DFT results

Q: What does DFT-r2SCAN give for tetragonal V₄MnFe₂ (#123)?
A: The formation energy is -0.11 eV/atom.

Task: estimate the DFT-r2SCAN result for tetragonal Y₂Ge₂VN₅ (#113) (no spin).
Answer: density 5.03 g/cm³ and cohesive energy 5.41 eV/atom

Q: What does DFT-r2SCAN give for orthorhombic Zr₃MoN₆ (#31)?
A: The density is 6.99 g/cm³, the energy above competing phases is 164 meV/atom, the cohesive energy is 6.38 eV/atom and the states at Fermi level is 0.08 per eV per atom.

Task: estimate the r2SCAN+rVV10 result for monoclinic NaTlBr₄(011) surface (#14).
Answer: ionization energy 7.53 eV

Q: What does B3LYP give for triclinic Rb₄NaGeO₃(NH)(NH₂) (#2)?
A: The volume is 19.2 Å³/atom.

Task: estimate the DFT-r2SCAN result for cubic GdCuCr₄S₈ (#216).
Answer: bulk modulus 86 GPa

Task: estimate the G₀W₀@r2SCAN result for orthorhombic magnesium tetraborate (MgB₄O₇) (#45).
Answer: calculated excess of the least direct gap over the band gap by G0W0, before the exciton 0.00 eV

Q: What does r2SCAN+rVV10 give for Sc2MnAlBi (P2/m)?
A: The volume is 21.9 Å³/atom.

Q: What does DFT-r2SCAN give for triclinic Li₂MoTe₃ (#1)?
A: The density is 4.88 g/cm³, the energy above competing phases is 84 meV/atom and the cohesive energy is 3.26 eV/atom.

Task: estimate the r2SCAN+U result for monoclinic BaLaYMnO₆ (#4).
Answer: formation energy -3.19 eV/atom

Task: estimate the r2SCAN+rVV10 result for tetragonal silicon ditelluride (SiTe₂) (#122).
Answer: net magnetic moment 0.00 μB/atom

Q: What does DFT-r2SCAN give for Y2Ti3B2 (P63/mmc)?
A: The formation energy is -0.22 eV/atom.

Q: What does DFT-r2SCAN give for orthorhombic CuSi₂P₃ (#44) (no spin)?
A: The volume is 17.8 Å³/atom.

Task: estimate the DFT-r2SCAN result for monoclinic Fe₁₈Al₂₀Si (#10).
Answer: formation energy -0.20 eV/atom

Q: What does r2SCAN+rVV10 give for monoclinic TaNbGe₂As₆ (#8)?
A: The density is 7.09 g/cm³, the energy above competing phases is 170 meV/atom, the cohesive energy is 4.37 eV/atom and the states at Fermi level is 0.15 per eV per atom.

Q: What does r2SCAN+D4 give for cubic tetrafluorosilane (SiF₄) (#217)?
A: The volume is 14.8 Å³/atom.
As measured, it has a volume of 15.83 Å³/atom (diffraction).

Task: estimate the r2SCAN+U result for tetragonal La₂Ti₂O₃Te₂ (#139).
Answer: net magnetic moment 0.00 μB/atom

Q: What does r2SCAN+DMFT at 600 K give for orthorhombic BeMn₂F₆ (#68) (double counting: following, bands: r2scan, kelvin: 600)?
A: The magnetic ions' share of the states at the poorer edge of the gap by DMFT, taken as 0 if there is no gap or a wide band sets it is 0.00 %.

Q: What does DFT-r2SCAN give for monoclinic MnAl₂ (#15)?
A: The density is 4.25 g/cm³, the energy above competing phases is 41 meV/atom, the cohesive energy is 3.69 eV/atom and the states at Fermi level is 0.40 per eV per atom.

Task: estimate the r2SCAN+rVV10 result for monoclinic NiSnTe₃ (#8).
Answer: net magnetic moment 0.00 μB/atom

Task: estimate the DFT-r2SCAN result for MgRu (C2221).
Answer: largest atomic moment 0.93 μB, magnetisation 0.09 T, size of the spin polarisation at Fermi level 25 % and lead of parallel spins over the best other order 8 meV per magnetic atom

Task: estimate the DFT-PBEsol result for orthorhombic BaHfAl (#59).
Answer: formation energy -0.23 eV/atom

Task: estimate the DFT-r2SCAN result for orthorhombic Ti₄Mn₆AlGe (#38).
Answer: calculated band gap 0.00 eV

Task: estimate the DFT-r2SCAN result for hexagonal strontium peroxide (SrO₂) (#194).
Answer: volume 16.6 Å³/atom
Experimentally, SrO2 (I4/mmm) has a volume of 13.76 Å³/atom (diffraction).